According to DFT (r2SCAN), Ba₈O₂₄Sb₄Zr₃ (I4/mmm) has a highest phonon frequency ω_max of 800 cm⁻¹, a mean phonon frequency of 306 cm⁻¹, a ΘD from the first moment of the phonon DOS of 587 K, a largest gap in the vibrational density of states (VDOS) of 34 cm⁻¹, a zero-point energy of 57.0 meV atom⁻¹ and a constant-volume specific heat capacity at 298 K of 0.352 J/(g K). At the DFT (r2SCAN) level, AlInMoO₆ (P4₂nm) shows a highest phonon frequency ω_max of 847 cm⁻¹, a mean phonon frequency of 402 cm⁻¹, a ΘD from the first moment of the phonon DOS of 772 K, a largest gap in the vibrational density of states (VDOS) of 0 cm⁻¹, a zero-point energy of 74.9 meV atom⁻¹ and a constant-volume specific heat capacity at 298 K of 0.487 J/(g K). At the r²SCAN+rVV10 level, BiSbTe₃ (P2/m) shows a highest phonon frequency ω_max of 162 cm⁻¹, a mean phonon frequency of 84 cm⁻¹, a ΘD from the first moment of the phonon DOS of 162 K, a largest gap in the vibrational density of states (VDOS) of 0 cm⁻¹, a zero-point energy of 15.7 meV atom⁻¹ and a constant-volume specific heat capacity at 298 K of 0.172 J/(g K). According to DFT (r2SCAN), BiTi₂ (I4/mmm) has a highest phonon frequency ω_max of 269 cm⁻¹, a mean phonon frequency of 153 cm⁻¹, a ΘD from the first moment of the phonon DOS of 294 K, a largest gap in the vibrational density of states (VDOS) of 0 cm⁻¹, a zero-point energy of 28.5 meV atom⁻¹ and a constant-volume specific heat capacity at 298 K of 0.233 J/(g K). At the r²SCAN+rVV10 level, Cl₄PdTl₂ (P4/mmm) shows a highest phonon frequency ω_max of 327 cm⁻¹, a highest zone-center longitudinal optical phonon frequency of 326 cm⁻¹, a mean phonon frequency of 131 cm⁻¹, a ΘD from the first moment of the phonon DOS of 251 K, a largest gap in the vibrational density of states (VDOS) of 57 cm⁻¹ and a zero-point energy of 24.3 meV atom⁻¹. At the r²SCAN+U level, Mn2FeCr3O8 (R-3m) shows a highest phonon frequency ω_max of 673 cm⁻¹, a mean phonon frequency of 381 cm⁻¹, a ΘD from the first moment of the phonon DOS of 731 K, a largest gap in the vibrational density of states (VDOS) of 17 cm⁻¹, a zero-point energy of 70.9 meV atom⁻¹ and a constant-volume specific heat capacity at 298 K of 0.579 J/(g K). At the r²SCAN+rVV10 level, Cu2HgSiTe3Se (Cm) (remark: may be too low, without LO-TO splitting) shows a highest phonon frequency ω_max of 386 cm⁻¹. At the DFT (r2SCAN) level, Ca₂LuO₆Ru (P2₁/c) shows a highest phonon frequency ω_max of 743 cm⁻¹, a mean phonon frequency of 327 cm⁻¹, a ΘD from the first moment of the phonon DOS of 628 K, a largest gap in the vibrational density of states (VDOS) of 98 cm⁻¹, a zero-point energy of 60.9 meV atom⁻¹ and a constant-volume specific heat capacity at 298 K of 0.439 J/(g K). According to DFT (r2SCAN), HNa₂O₅PZn (P2₁/c) has a highest phonon frequency ω_max of 3451 cm⁻¹, a highest zone-center longitudinal optical phonon frequency of 3451 cm⁻¹, a mean phonon frequency of 529 cm⁻¹, a ΘD from the first moment of the phonon DOS of 1016 K, a largest gap in the vibrational density of states (VDOS) of 2235 cm⁻¹ and a zero-point energy of 98.5 meV atom⁻¹. At the r²SCAN+U level, CoF₆Rh (P1̄) shows a highest phonon frequency ω_max of 634 cm⁻¹, a highest zone-center longitudinal optical phonon frequency of 634 cm⁻¹, a mean phonon frequency of 305 cm⁻¹, a ΘD from the first moment of the phonon DOS of 584 K, a largest gap in the vibrational density of states (VDOS) of 108 cm⁻¹ and a zero-point energy of 56.6 meV atom⁻¹. According to r²SCAN+rVV10, AsBi₃Te₆ (R3m) has a highest phonon frequency ω_max of 176 cm⁻¹, a highest zone-center longitudinal optical phonon frequency of 176 cm⁻¹, a mean phonon frequency of 85 cm⁻¹, a ΘD from the first moment of the phonon DOS of 163 K, a largest gap in the vibrational density of states (VDOS) of 0 cm⁻¹ and a zero-point energy of 15.8 meV atom⁻¹. At the DFT (r2SCAN) level, lanthanum oxysulphate (C2/c) shows a highest phonon frequency ω_max of 1206 cm⁻¹, a highest zone-center longitudinal optical phonon frequency of 1205 cm⁻¹, a mean phonon frequency of 409 cm⁻¹, a ΘD from the first moment of the phonon DOS of 785 K, a largest gap in the vibrational density of states (VDOS) of 332 cm⁻¹ and a zero-point energy of 76.1 meV atom⁻¹. In experiments on it, the Debye temperature is 360 K (powder, calorimetric, common value for Y, La and Eu compounds, +/-50 K, heat-pulse calorimetry). At the DFT (r2SCAN) level, GeMg₆O₈ (Fm3̄m) shows a highest phonon frequency ω_max of 721 cm⁻¹, a highest zone-center longitudinal optical phonon frequency of 721 cm⁻¹, a mean phonon frequency of 409 cm⁻¹, a ΘD from the first moment of the phonon DOS of 784 K, a largest gap in the vibrational density of states (VDOS) of 0 cm⁻¹ and a zero-point energy of 76.0 meV atom⁻¹. At the DFT (r2SCAN) level, BO₉Pr₃W (P6₃) shows a highest phonon frequency ω_max of 1342 cm⁻¹, a highest zone-center longitudinal optical phonon frequency of 1342 cm⁻¹, a mean phonon frequency of 399 cm⁻¹, a ΘD from the first moment of the phonon DOS of 765 K, a largest gap in the vibrational density of states (VDOS) of 317 cm⁻¹ and a zero-point energy of 74.2 meV atom⁻¹. At the r²SCAN+rVV10 level, CrHgO₆Pb₂ (P1̄) shows a highest phonon frequency ω_max of 943 cm⁻¹, a highest zone-center longitudinal optical phonon frequency of 943 cm⁻¹, a mean phonon frequency of 309 cm⁻¹, a ΘD from the first moment of the phonon DOS of 593 K, a largest gap in the vibrational density of states (VDOS) of 199 cm⁻¹ and a zero-point energy of 57.5 meV atom⁻¹. According to DFT (r2SCAN), half-Heusler BiCoZr has a highest phonon frequency ω_max of 267 cm⁻¹, a highest zone-center longitudinal optical phonon frequency of 267 cm⁻¹, a mean phonon frequency of 163 cm⁻¹, a ΘD from the first moment of the phonon DOS of 312 K, a largest gap in the vibrational density of states (VDOS) of 25 cm⁻¹ and a zero-point energy of 30.3 meV atom⁻¹. When BiCoZr (F-43m) is measured, the Debye temperature is 314 K (polycrystal, 295 K, from elastic constants, ultrasonic speeds of sound). At the r²SCAN+U level, CaMg14NiO16 (Pmmm) shows a highest phonon frequency ω_max of 727 cm⁻¹, a highest zone-center longitudinal optical phonon frequency of 719 cm⁻¹, a mean phonon frequency of 383 cm⁻¹, a ΘD from the first moment of the phonon DOS of 734 K, a largest gap in the vibrational density of states (VDOS) of 10 cm⁻¹ and a zero-point energy of 71.2 meV atom⁻¹. At the r²SCAN+U level, AsCoO₄ (I4₁md) shows a highest phonon frequency ω_max of 859 cm⁻¹, a mean phonon frequency of 474 cm⁻¹, a ΘD from the first moment of the phonon DOS of 909 K, a largest gap in the vibrational density of states (VDOS) of 80 cm⁻¹, a zero-point energy of 88.1 meV atom⁻¹ and a constant-volume specific heat capacity at 298 K of 0.496 J/(g K). According to r²SCAN+rVV10, AsS₃Tl₃ (R3m) has a highest phonon frequency ω_max of 364 cm⁻¹, a highest zone-center longitudinal optical phonon frequency of 360 cm⁻¹, a mean phonon frequency of 125 cm⁻¹, a ΘD from the first moment of the phonon DOS of 240 K, a largest gap in the vibrational density of states (VDOS) of 91 cm⁻¹ and a zero-point energy of 23.2 meV atom⁻¹. At the DFT (r2SCAN) level, Ba₂CF₂N₂ (P3̄m1) shows a highest phonon frequency ω_max of 2149 cm⁻¹ and a highest zone-center longitudinal optical phonon frequency of 2149 cm⁻¹. At the r²SCAN+rVV10 level, Sn2Sb2Te5 (P-3m1) shows a highest phonon frequency ω_max of 162 cm⁻¹, a mean phonon frequency of 85 cm⁻¹, a ΘD from the first moment of the phonon DOS of 163 K, a largest gap in the vibrational density of states (VDOS) of 0 cm⁻¹, a zero-point energy of 15.8 meV atom⁻¹ and a constant-volume specific heat capacity at 298 K of 0.198 J/(g K). At the r²SCAN+U level, GaMnO₅Sr₂ (Ima2) shows a highest phonon frequency ω_max of 752 cm⁻¹, a mean phonon frequency of 313 cm⁻¹, a ΘD from the first moment of the phonon DOS of 600 K, a largest gap in the vibrational density of states (VDOS) of 0 cm⁻¹, a zero-point energy of 58.2 meV atom⁻¹ and a constant-volume specific heat capacity at 298 K of 0.477 J/(g K). At the r²SCAN+rVV10 level, Mg₃SnTe₄ (P2/c) shows a highest phonon frequency ω_max of 260 cm⁻¹, a highest zone-center longitudinal optical phonon frequency of 260 cm⁻¹, a mean phonon frequency of 116 cm⁻¹, a ΘD from the first moment of the phonon DOS of 223 K, a largest gap in the vibrational density of states (VDOS) of 0 cm⁻¹ and a zero-point energy of 21.6 meV atom⁻¹. At the r²SCAN+rVV10 level, BaC₂F₂O₆Pb₂ (R3̄m) shows a highest phonon frequency ω_max of 1516 cm⁻¹, a highest zone-center longitudinal optical phonon frequency of 1516 cm⁻¹, a mean phonon frequency of 430 cm⁻¹, a ΘD from the first moment of the phonon DOS of 825 K, a largest gap in the vibrational density of states (VDOS) of 334 cm⁻¹ and a zero-point energy of 80.0 meV atom⁻¹. According to r²SCAN+rVV10, Ba₃In₂P₄ (C2/c) has a highest phonon frequency ω_max of 331 cm⁻¹, a highest zone-center longitudinal optical phonon frequency of 331 cm⁻¹, a mean phonon frequency of 153 cm⁻¹, a ΘD from the first moment of the phonon DOS of 294 K, a largest gap in the vibrational density of states (VDOS) of 17 cm⁻¹ and a zero-point energy of 28.5 meV atom⁻¹. At the DFT (r2SCAN) level, O₉ScV₃ (C2/c) shows a highest phonon frequency ω_max of 1045 cm⁻¹, a highest zone-center longitudinal optical phonon frequency of 1045 cm⁻¹, a mean phonon frequency of 405 cm⁻¹, a ΘD from the first moment of the phonon DOS of 777 K, a largest gap in the vibrational density of states (VDOS) of 113 cm⁻¹ and a zero-point energy of 75.3 meV atom⁻¹. At the r²SCAN+U level, Y2ZnMnO6 (P21/c) shows a highest phonon frequency ω_max of 675 cm⁻¹, a mean phonon frequency of 347 cm⁻¹, a ΘD from the first moment of the phonon DOS of 665 K, a largest gap in the vibrational density of states (VDOS) of 0 cm⁻¹, a zero-point energy of 64.5 meV atom⁻¹ and a constant-volume specific heat capacity at 298 K of 0.492 J/(g K). According to DFT (r2SCAN), O₁₀Sc₂Se₃ (P2₁/c) has a highest phonon frequency ω_max of 975 cm⁻¹, a highest zone-center longitudinal optical phonon frequency of 975 cm⁻¹, a mean phonon frequency of 387 cm⁻¹, a ΘD from the first moment of the phonon DOS of 743 K, a largest gap in the vibrational density of states (VDOS) of 78 cm⁻¹ and a zero-point energy of 72.0 meV atom⁻¹. According to r²SCAN+U, FeGaF6 (R-3) has a highest phonon frequency ω_max of 661 cm⁻¹, a highest zone-center longitudinal optical phonon frequency of 661 cm⁻¹, a mean phonon frequency of 305 cm⁻¹, a ΘD from the first moment of the phonon DOS of 585 K, a largest gap in the vibrational density of states (VDOS) of 41 cm⁻¹ and a zero-point energy of 56.7 meV atom⁻¹. At the DFT (r2SCAN) level, GdFeO3-type BiO₃Rh shows a highest phonon frequency ω_max of 583 cm⁻¹, a mean phonon frequency of 301 cm⁻¹, a ΘD from the first moment of the phonon DOS of 578 K, a largest gap in the vibrational density of states (VDOS) of 0 cm⁻¹, a zero-point energy of 56.0 meV atom⁻¹ and a constant-volume specific heat capacity at 298 K of 0.282 J/(g K). According to DFT (r2SCAN), dirubidium rhodizonate (C2/m) has a highest phonon frequency ω_max of 1677 cm⁻¹, a mean phonon frequency of 599 cm⁻¹, a ΘD from the first moment of the phonon DOS of 1149 K, a largest gap in the vibrational density of states (VDOS) of 202 cm⁻¹, a zero-point energy of 111.4 meV atom⁻¹ and a constant-volume specific heat capacity at 298 K of 0.619 J/(g K). According to DFT (r2SCAN), PRhTe (P2₁3) has a highest phonon frequency ω_max of 380 cm⁻¹, a highest zone-center longitudinal optical phonon frequency of 376 cm⁻¹, a mean phonon frequency of 223 cm⁻¹, a ΘD from the first moment of the phonon DOS of 427 K, a largest gap in the vibrational density of states (VDOS) of 74 cm⁻¹ and a zero-point energy of 41.4 meV atom⁻¹.